[r2SCAN+rVV10] lead hafnate in Amm2: calculated bandgap energy = 3.1 eV; vs experiment: PbHfO3 (perovskite, Pbam): band gap = 3.4 eV (optical measurement)
[r2SCAN+U] PbCo15(CO3)16 in R-3: calculated bandgap energy = 3.1 eV
[r2SCAN+rVV10] Ba2GaPd in R3m: calculated bandgap energy = 0.0 eV
[DFT (r2SCAN)] RuY in Pm-3m, NSP calculation: calculated bandgap energy = 0.0 eV